| compound | symmetry | system | expt. | method | remark | electron band mass [m_0] |
|---|---|---|---|---|---|---|
| Ca2ZnGe2O7 | No. 113 | - | - | DFT-PBEsol | - | 0.39 |
| C10H8Cl2F2N2Pt | No. 2 | at p = 1 GPa | - | rVV10 | - | 1.93 |
| AgHF2 | No. 194 | +2.4% equibiaxial strain in (0001), other strain components zero | - | HISS | - | 0.62 |
| Rb2CdGeSe4 | No. 82 | - | - | PBEsol+D3 | - | 0.27 |
| LiLu2NbO6 | No. 14 | -0.8% (010) biaxial strain | - | HISS+SOC | - | 1.25 |
| ZrMo2O8 | P-3m1 | -2% uniaxial strain along [11-20] | - | r2SCAN+rVV10 | doubtful | 0.88 |
| Cd5HgS5Te | No. 156 | - | - | hybrid DFT (HSE06) | - | 0.13 |
| CsRbZnFeH6 | No. 156 | - | - | optB88-vdW | doubtful | 1.77 |
| HBr phase III | - | - | - | PBEsol+D3(BJ) | - | 0.36 |
| Mg4ZnCdO6 | No. 5 | uniaxial [010] strain of +2% | - | hybrid DFT (HSE06) | - | 0.30 |
| USrO4 | R-3m | - | - | DFT (LDA) | doubtful | 4.30 |
| AgAu3Ga4O8 | No. 166 | - | - | r2SCAN+D3(BJ) | - | 0.51 |
| Li2SrGeSe4 | No. 121 | - | - | AM05 | - | 0.39 |
| Ta2Se5 | No. 59 | -1% (001) biaxial strain | - | HSE06+D3 | - | 0.55 |
| Cd4GeSiO8 | No. 10 | +0.8% (010) biaxial strain | - | DFT-PBEsol | - | 0.16 |
| MgCd6ZnS8 | P-42m | at 4 GPa | - | GLLB-SC | - | 0.20 |
| MgSc2HfO6 | No. 146 | - | - | SCAN | - | 2.36 |
| ZrSn2S4Se2 | No. 8 | uniaxial [010] strain of +2.4% | - | TASK | - | 0.78 |
| Ba2InGaO5 | No. 8 | +1% (001) biaxial strain | - | DFT (LDA) | - | 0.30 |
| hexagonal SrNiO3 | P63/mmc | - | - | AM05 | - | 1.24 |
| Ca6SO2Br6 | P-31m | on the lattice of Ca6SO2Cl6 | - | rVV10 | - | 0.69 |
| Bi2O2Se | No. 139 | +0.75% [001]/[100] shear strain | unstrained Bi2O2Se (I4/mmm): electron mass 0.13 m_e (in the basal plane, Shubnikov-de Haas oscillations) | LDA (VWN) | - | 0.16 |
| AlS | No. 194 | - | - | AK13 | - | 0.70 |
| NaAc2FeO6 | No. 225 | - | - | DFT-PBEsol | not the ground state | 1.08 |
| BaO | No. 221 | at the lattice parameters of SrO | unstrained BaO (phase not stated): electron mass 0.86 m_e (500 to 700 K, polaron, Hall mobility) | DFT-PBEsol | - | 0.37 |
| C10H18 | P21/c | at 1.5 GPa | - | TM | doubtful | 1.87 |
| Ge2SnSiO8 | No. 47 | uniaxial [001] strain of +2% | - | DFT-PBEsol | - | 0.24 |
| In2B3N5 | No. 119 | at p = 4 GPa | - | DFT (r2SCAN) | - | 0.24 |
| K2BaMnV2O8 | No. 164 | +2% (11-20) biaxial strain | - | AM05+U | doubtful: the result may have an error that comes from the set-up or the analysis | 2.21 |
| double perovskite Sr2NiWO6 | No. 87 | uniaxial [001] strain of -1% | - | DFT (r2SCAN) | doubtful | 0.92 |
| BaAl2Hf2O8 | P-3 | - | - | DFT (r2SCAN) | - | 0.51 |
| Ag3PS4 | No. 31 | uniaxial [010] strain of -1.2% | - | DFT-PBEsol | - | 0.20 |